First-principles data

formula, space group, system, theory, remark, mean atomic volume [Å³/atom], observed
trigonal Te, P3221, -, PET-OMAD-S+D3(BJ) (machine-learned potential), doubtful, 29.7, volume 33.94 Å³/atom (diffraction)
Sc2YAlO6, P-6m2, at 16 GPa, SevenNet-l3i5 (machine-learned potential), -, 11.5, -
Ba2ZrTiO6, P4/mmm, -, GGA-PBE, -, 14.2, -
Ge2SSeTe2, C2/m, -, GGA-PBE, -, 26.5, -
monoclinic W2MoS6, "Cm, monoclinic", +2.4% biaxial strain in the (001) plane, CHGNet 0.3.0+D3(BJ) (machine-learned potential), -, 18.2, -
VHf2NbC4, Pmmm, -2% biaxial strain in the (001) plane, MACE-MPA-0 (machine-learned potential), -, 11.1, -
orthorhombic BiNbO4, "Cmmm, orthorhombic", -, SevenNet-l3i5 (machine-learned potential), -, 14.6, BiNbO4 (P-1): volume 13.55 Å³/atom (diffraction)
trigonal ordered Sn0.875Si0.125, "P3m1, trigonal", -0.75% biaxial strain in the (0001) plane, SCAN, -, 32.7, -
BC8 Ge, -, -, LDA, -, 20.7, "Ge (Fd-3m): volume 22.64 Å³/atom (298 K, diffraction)"
hexagonal IrCuAl6, "P-6m2, hexagonal", at 5 GPa, GGA-PBEsol, -, 14.7, -
monoclinic ordered Sc0.25In0.5Ga0.25N, "Cm, monoclinic", at 5 GPa, GGA-PBEsol, -, 13.6, -
InGaAl2P4, P3m1, +1.5% biaxial strain in the (0001) plane, GGA-PBEsol, -, 22.0, -
orthorhombic YScGaN3, "Imm2, orthorhombic", -, GGA-PBEsol, -, 11.8, -
trigonal ordered Cd0.75Zn0.25S, "P3m1, trigonal", -2.4% biaxial strain in the (0001) plane, Stillinger-Weber (force field), -, 22.6, -
monoclinic SbBN2, "Cm, monoclinic", at 12 GPa, rev-vdW-DF2, -, 10.4, -
orthorhombic ScNbB2, "Pmc21, orthorhombic", -, GGA-PBEsol, -, 12.0, -
monoclinic BiInSb2Te6, "Cm, monoclinic", +2% uniaxial strain along [010], PBE+D3(BJ), -, 31.9, -
hexagonal MoRu, "P-6m2, hexagonal", -, PET-MAD-S 1.6 (machine-learned potential), -, 14.6, -
tetragonal Fe8Co7Ni, "P4/mmm, tetragonal", at 3 GPa, MEAM (force field), -, 11.5, -
rhombohedral ordered MgSi0.5Ge0.5O3, "R3, rhombohedral", -, rigid-ion Morse (force field), -, 9.5, -
trigonal VNbN2, "P3m1, trigonal", at 3 GPa, CHGNet 0.3.0 (machine-learned potential), doubtful: it relaxed to a cell whose proportions differ from the given one's by over 8%, 11.9, -
GeSiSb2Cl2, Pmm2, -, PBE+D3(BJ), -, 29.3, -
orthorhombic Co3Ni5B4, "Amm2, orthorhombic", at 2 GPa, MACE-MPA-0 (machine-learned potential), -, 8.7, -
trigonal AlBNP, "P3m1, trigonal", -, MACE-MPA-0 (machine-learned potential), -, 11.7, -